## Bi2Fe2CuAu (P-4m2, tetragonal)
PBE results
mean density of states in a window of roughly ±0.2 eV centred on EF: 0.917 states/eV per atom
electron spin polarization in an energy window around EF: -52.55 %
max. atomic spin moment ms: 2.517 μ_B

## SnHfS4 (Imma, orthorhombic), substitutional Cr impurity at the Sn site (CrSn), 1-in-4 replacement
PBEsol results
M_tot per cell: 2.071 μ_B
max. atomic spin moment ms: 2.191 μ_B

## (11-20) B2NP surface (R3m, rhombohedral), t_film = 7.2 Å
HSE06 results
calculated smallest direct gap: 1.891 eV

## (010) Ga3P2Sb surface (Imm2, orthorhombic), t_film = 18.2 Å
r²SCAN+rVV10 results
remark: doubtful: it includes the strain energy of another functional's geometry
E_surf: 1.0 J m⁻²

## V2BiLuO8 (I-4, tetragonal)
PBE results
remark: doubtful
me*: 2.38 m₀

## rutile VO2 (P42/mnm), (100) surface, 9.2 Å film
PBE results
mean nearest-neighbour distance: 1.843 Å
film thickness t from the outermost nuclear positions: 8.848 Å
shortest interatomic contact: 1.757 Å

## (11-20) Li4SSe surface (R-3m, rhombohedral), t_film = 4.2 Å
LDA results
EA: 2.3 eV

## BiSbTe3 (R3m)
PBE+D3(BJ) results
unit-cell edge length a: 4.328 Å
c-axis lattice parameter: 30.08 Å

## InYSi2O7 (C2, monoclinic)
HSE06 results
calculated bandgap: 5.5 eV

## (100) SiC surface (C2/m, monoclinic), t_film = 14.9 Å
PET-OMat-S (machine-learned potential) results
E_surf: 1.4 J m⁻²
expt.: SiC (phase not stated): mean surface energy 2.8 J/m² (ceramic)

## Ag (Fm-3m), Sn substituting for Ag, 1 in 27
PBE results
unit-cell edge length a: 4.162 Å
average of the 12 shortest interatomic distances from the doping site: 2.973 Å
relative change in mean atomic volume: 0.900 %

## Mo6WC7 (P-6m2, hexagonal)
LDA results
remark: doubtful: it includes the strain energy of another functional's geometry
heat of formation: -0.2 eV atom⁻¹

## BaNa4S2I2 (P4/mmm, tetragonal)
PET-OMat-S (machine-learned potential) results
heat of formation: -1.3 eV atom⁻¹

## (100) NiPdGe2 surface (Pmn2_1, orthorhombic), t_film = 7.0 Å
r²SCAN results
work function Φ: 4.6 eV

## SrZrO3 (Pnma), (001) surface, 11.7 Å film
PBE results
valence band maximum below the vacuum level: 5.7 eV

## Sn2Si3Ge5 (Cm, monoclinic), neutral Ge-site vacancy (VGe) (site 4 of 5), 30-atom host supercell
HSE06 results
remark: doubtful: the step to a band edge, which was taken from another method's bands, may not hold here
calculated gap between the highest occupied and lowest unoccupied levels: 0.000 eV

## Ba3NaN (P6_3/mmc, hexagonal), substitutional C impurity at the N site (CN), 1-in-6 replacement
PBE+D3(BJ) results
mean density of states in a window of roughly ±0.4 eV centred on EF: 0.754 states/eV per atom

## HfSSe (P3m1, trigonal), two-dimensional (2D) nanosheet, 2-layer
LDA results
calculated bandgap: 0.7 eV

## B2 ScAg (Pm-3m), Ta substituting for Sc, 1 in 16
r²SCAN results
mean density of states in a window of roughly ±0.4 eV centred on EF: 0.885 states/eV per atom

## (11-20) RhLi surface (P-6m2, hexagonal), t_film = 5.3 Å
PBEsol results
E_surf: 1.9 J m⁻²

## IrTiO4 (Cmmm, orthorhombic), neutral O-site vacancy (VO) (next to 1 Ir and 2 Ti), 24-atom cell, chemical potentials of the pure elements
r²SCAN+rVV10 results
remark: doubtful: it includes the strain energy of another functional's geometry
ΔEf: 4.0 eV

## ZnMg3Si4N8 (P1, triclinic), neutral interstitial N (N_i), 32-atom cell, chemical potentials of the pure elements
MACE-MPA-0+D3(BJ) (machine-learned potential) results
ΔEf: 3.7 eV

## Ge7Sn2Si (Imm2, orthorhombic)
PET-OMat-S (machine-learned potential) results
aggregate compressional wave velocity VP: 4.465 km s⁻¹
transverse acoustic velocity vT in polycrystalline form: 2.666 km s⁻¹
Debye temperature from elastic wave velocities: 297.0 K

## TiHfGe2Si2 (C2, monoclinic)
PET-OMat-S (machine-learned potential) results
heat of formation: -0.4 eV atom⁻¹

## In5GaTe4Se2, sheet
PBEsol results
valence band maximum below the vacuum level: 5.5 eV

## Al4P3N (P-43m, cubic), substitutional Se impurity at the P site (SeP), 1-in-12 replacement
HSE06 results
remark: doubtful
M_tot per cell: 0.000 μ_B
max. atomic spin moment ms: 0.000 μ_B

## Cd3Hg3Se2Te4 (P3m1), neutral Hg vacancy (site 1 of 3), 36-atom cell, from the pure elements
PW91 results
remark: doubtful: it includes the strain energy of another functional's geometry
ΔEf: 1.9 eV

## InAl3PAs3 (Amm2, orthorhombic), neutral As on the In site (AsIn), 32-atom cell, chemical potentials of the pure elements
PBEsol results
ΔEf: 1.7 eV

## fct PtCo
PBE results
unit-cell edge length a: 2.691 Å
c-axis lattice parameter: 3.726 Å
mass density: 15.63 g cm⁻³
mean nearest-neighbour distance: 2.663 Å
shortest interatomic contact: 2.663 Å
expt.: a = 2.691, c = 3.684 Å (diffraction); PtCo (phase not stated): density 15.74 g/cm³ (annealed, partially ordered)

## CoAl6 (Immm), (010) surface, 9.4 Å film
PET-OMat-S (machine-learned potential) results
E_surf: 1.1 J m⁻²

## Al2Se2ClBr (Pmm2, orthorhombic), substitutional Te impurity at the Br site (TeBr), -1.2% biaxial strain in the (001) plane (indexed on the ordered cell), 1 in 4
MACE-MPA-0+D3(BJ) (machine-learned potential) results
substitution energy: 2.2 eV

## (001) NbLuO4 surface (P2_1, monoclinic), t_film = 5.3 Å
PBE results
E_surf: 1.7 J m⁻²